Computed values

r²SCAN predicts that tetragonal TlInTe₂ (I4/mcm) ((100) plane strained biaxially by -3%, remaining dimensions unchanged) has a strain energy Es of 12.88 meV/atom and a direction-averaged in-plane stress σip (positive for tension) of -2.167 GPa. MACE-MPA-0 (machine-learned potential) gives Zr6GeSb (Pm-3) a formation enthalpy of -0.4 eV/atom. HSE06+D3 gives Sn2PtS6 (C2/m) (-1.5% biaxial strain in the (001) plane) a theoretical lowest direct bandgap of 2.473 eV, a strain energy Es of 2.977 meV/atom and a direction-averaged in-plane stress σip (positive for tension) of -1.353 GPa. PBEsol+DMFT predicts that BaVS₃ (Cmc2₁) has a largest paramagnetic-state d-shell local moment at long times of 0.698 Bohr magnetons, a max. d-shell μ_inst of 1.824 Bohr magnetons and a quasiparticle mass enhancement of 1.672. r2SCAN+D3(BJ) gives C₈H₃₂N₄O₁₆P₄ (I4̄) (under an applied pressure of 1 GPa) (remark: doubtful: two programs disagree under rVV10) a unit-cell parameter a of 10.30 Å. In the lab, C8H32N4O16P4 (I-4) at ambient pressure shows a = 10.746, c = 10.071 Å (diffraction structure refinement). GGA-PBEsol gives Co₃PdNi₄ (C2/m) (biaxially strained by -1% in the (100) plane) a near-Fermi-level density of states (DOS, window half-width ≈ 0.2 eV) of 1.092 states/eV per atom, a near-EF spin polarization of -70.85 %, a max. atomic spin moment ms of 1.720 Bohr magnetons, a strain energy Es of 2.176 meV/atom and a direction-averaged in-plane stress σip (positive for tension) of -3.265 GPa. MACE-MPA-0 (machine-learned potential) predicts that In5SnBi2AsTe (P1) has a V/N of 36 A^3/atom. evGW@r2SCAN predicts that Y₃AlTe₆ (R3̄) (under an applied pressure of 4 GPa) has a theoretical lowest direct bandgap of 1.899 eV. EAM (force field) predicts that Ti₅Mo₃ (P4/mmm) (-0.75% [001] uniaxial strain) has a V/N of 17 A^3/atom. PET-OMat-S (machine-learned potential) predicts that Mn₃Ge (Pm3̄m) has a V/N of 12 A^3/atom. r²SCAN predicts that Pt₅CuP (P4/mmm) (+2.4% [100] uniaxial strain) has a unit-cell parameter c of 6.902 Å, a density of 16.99 g/cm3, a mean NN distance of 2.518 Å, a minimum distance from Cu to its nearest neighbors of 2.754 Å, a longest center-to-vertex distance in the Cu coordination polyhedron of 2.814 Å and a strain averaged over the two transverse directions of -0.924 %. DFT-LDA gives BaCrF₆ (R3̄m) (↑↓↑↓ spin stacking of (101̄1) planes) (remark: doubtful: it includes the strain energy of another functional's geometry) an E − E(FM start) of 8.78 meV per Cr atom. HSE12s predicts that La₂NiPdZn (Imm2) has a V/N of 22 A^3/atom. DFT-LDA gives Au₄Ni (I4/mmm) a near-Fermi-level density of states (DOS, window half-width ≈ 0.2 eV) of 0.466 states/eV per atom. vdW-DF-cx predicts that Hf₃S₅Te (P3m1) (biaxially strained by +2.4% in the (0001) plane) has a theoretical Eg of 0.0 eV. r²SCAN predicts that Co₃AgAl₄ (P4/mmm) (under an applied pressure of 6 GPa) has a V/N of 12 A^3/atom.